First-principles data

compound & space group & system & lab value & method & result \\
\hline
silver aluminium sulfide & P3m1 & (0001) plane strained biaxially by +3%, remaining dimensions unchanged & unstrained AgAlS2 (chalcopyrite, I-42d): refractive index 2.3 & r2SCAN meta-GGA & lowest optical phonon at the zone centre (negative if imaginary) 18.59 cm⁻¹; mean electronic relative permittivity 6.684; long-wavelength refractive index (mean over directions) 2.585; birefringence (extraordinary less ordinary index) 0.158 \\
Sn₂SSe & I4₁/amd & same cell size and shape as Pb₂SSe & - & DFT (PBEsol) & lowest optical phonon at the zone centre (negative if imaginary) -88.72 cm⁻¹ \\
CdZn₃O₄ (cadmium zinc oxide) & R3m & (112̄0) plane strained biaxially by -2.4%, remaining dimensions unchanged & - & r2SCAN meta-GGA & lowest optical phonon at the zone centre (negative if imaginary) 23.62 cm⁻¹ \\
Pb4Cd2Se3Te3 & Cm & - & - & DFT (PBEsol) & lowest optical phonon at the zone centre (negative if imaginary) 29.88 cm⁻¹ \\
SnSi₃ (tin silicide) & Pmmn & -1.5% equibiaxial strain in (010) & - & r2SCAN meta-GGA & lowest optical phonon at the zone centre (negative if imaginary) 74.36 cm⁻¹ \\
W₂TiB₂ (tungsten titanium boride) & P4/mbm & - & - & HSE06 hybrid DFT & lowest optical phonon at the zone centre (negative if imaginary) 143.3 cm⁻¹ \\
Cs₂SnCl₂I₂ & I4/mmm & (100) plane strained biaxially by +1.6%, remaining dimensions unchanged & - & PET-OMAD-S+D3(BJ) (machine-learned potential) & lowest optical phonon at the zone centre (negative if imaginary) 24.75 cm⁻¹ \\
intermetallic NbAgCo₃Ni & R3m & +1.5% equibiaxial strain in (0001) & - & r2SCAN meta-GGA & lowest optical phonon at the zone centre (negative if imaginary) 115.8 cm⁻¹ \\
bismuth oxyselenide & I4/mmm & - & thermal conductivity 1 W/(m K) (polycrystal, 295 K, measured total), thermal conductivity 1.74 W/(m K) (single crystal, in the basal plane, 300 K, frequency-domain thermoreflectance), thermal conductivity 0.92 W/(m K) (single crystal, along c, 300 K, frequency-domain thermoreflectance) & r2SCAN meta-GGA & lowest optical phonon at the zone centre (negative if imaginary) 17.58 cm⁻¹; mean lattice thermal conductivity at 300 K 1.641 W/(m K); lattice thermal conductivity across the c axis at 300 K 1.986 W/(m K); lattice thermal conductivity along the c axis at 300 K 0.951 W/(m K); mean lattice thermal conductivity at 300 K with a single isotope of each element 1.646 W/(m K) \\
spinel cadmium gallate & Fd3̄m & - & - & HSE06 hybrid DFT & lowest optical phonon at the zone centre (negative if imaginary) 135.5 cm⁻¹ \\
SrAgCuGe2 & I-4m2 & - & - & PET-OMAD-S (machine-learned potential) & lowest optical phonon at the zone centre (negative if imaginary) 50.33 cm⁻¹ \\
Y₃Ge₂ (yttrium germanide) & R3̄m & - & - & r2SCAN+D3(BJ) & lowest optical phonon at the zone centre (negative if imaginary) 67.40 cm⁻¹ \\
Li₄RaSb₂ (lithium radium antimonide) & R3̄m & (0001) plane strained biaxially by +1%, remaining dimensions unchanged & - & r2SCAN meta-GGA & lowest optical phonon at the zone centre (negative if imaginary) 59.29 cm⁻¹ \\
Sr2CaGaN3 & P4/mmm & +5.4% shear strain between [110] and [001] & - & PET-OMat-S (machine-learned potential) & lowest optical phonon at the zone centre (negative if imaginary) -26.29 cm⁻¹ \\
In2Al2PSb3 & P3m1 & - & - & r2SCAN meta-GGA & lowest optical phonon at the zone centre (negative if imaginary) 29.39 cm⁻¹; mean lattice thermal conductivity at 300 K 7.735 W/(m K); mean lattice thermal conductivity at 300 K with a single isotope of each element 7.776 W/(m K) \\
intermetallic Co₄Ti₃Fe & Im3̄m & - & - & PET-OMat-S (machine-learned potential) & lowest optical phonon at the zone centre (negative if imaginary) 117.4 cm⁻¹ \\
B2PAs & Pmc21 & +2.4% biaxial strain in the (001) plane & - & DFT (PBEsol) & lowest optical phonon at the zone centre (negative if imaginary) 137.0 cm⁻¹ \\
MoWV4 & F-43m & - & - & DFT (PBEsol) & lowest optical phonon at the zone centre (negative if imaginary) 163.4 cm⁻¹ \\
MgYNO & Pmc2₁ & - & - & DFT (PBEsol) & lowest optical phonon at the zone centre (negative if imaginary) 106.7 cm⁻¹; mean electronic relative permittivity 5.062; long-wavelength refractive index (mean over directions) 2.250 \\
intermetallic MnFe₂Pt & R3̄m & same cell size and shape as MnFe₂Ni & - & r2SCAN meta-GGA & lowest optical phonon at the zone centre (negative if imaginary) 89.39 cm⁻¹ \\
Ba₂ReH₇ (barium rhenium hydride) & Cm & +1.6% equibiaxial strain in (001) & - & r2SCAN meta-GGA & lowest optical phonon at the zone centre (negative if imaginary) -71.06 cm⁻¹; mean electronic relative permittivity 4.160; long-wavelength refractive index (mean over directions) 2.040 \\
KSrSb (potassium strontium antimonide) & P6₃/mmc & - & - & PET-OMAD-S (machine-learned potential) & lowest optical phonon at the zone centre (negative if imaginary) 66.31 cm⁻¹; mean lattice thermal conductivity at 300 K 1.530 W/(m K); lattice thermal conductivity across the c axis at 300 K 1.499 W/(m K); lattice thermal conductivity along the c axis at 300 K 1.593 W/(m K); mean lattice thermal conductivity at 300 K with a single isotope of each element 1.537 W/(m K) \\
intermetallic Cu₆AlGa & P6̄m2 & - & - & PET-MAD-S 1.6 (machine-learned potential) & lowest optical phonon at the zone centre (negative if imaginary) 122.6 cm⁻¹ \\
SiO2 & Ibam & - & SiO2 (quartz, P3121): refractive index 1.553 (at 589.3 nm, 293 K); SiO2 (α-quartz, P3121): electronic permittivity 2.4 & r2SCAN meta-GGA & lowest optical phonon at the zone centre (negative if imaginary) -45.26 cm⁻¹; mean electronic relative permittivity 2.343; long-wavelength refractive index (mean over directions) 1.531 \\